Simulation summary

Task: estimate the r2SCAN+D3(BJ) result for C14H12F12I2N2 [P-1] (at 6 GPa) (remark: without LO-TO splitting).
Answer: highest optical phonon frequency at Γ 3225 cm-1

Q: What does HSE06 give for KInSe₂ [R-3m, No. 166] (remark: without LO-TO splitting)?
A: The highest optical phonon frequency at Γ is 193 cm-1.

Q: What does HSE06+D3 give for C2H6O6 [P21/c] (at 6 GPa) (remark: without LO-TO splitting)?
A: The highest optical phonon frequency at Γ is 3181 cm-1.
As measured, C2H6O6 (P21/c) at ambient pressure has a highest zone-centre phonon of 3498 cm⁻¹ (295 K, polarized infrared reflectance).

Task: estimate the PET-OMat-S (machine-learned potential) result for WRu₂Zn [P4/mmm, No. 123] (remark: without LO-TO splitting).
Answer: highest optical phonon frequency at Γ 209 cm-1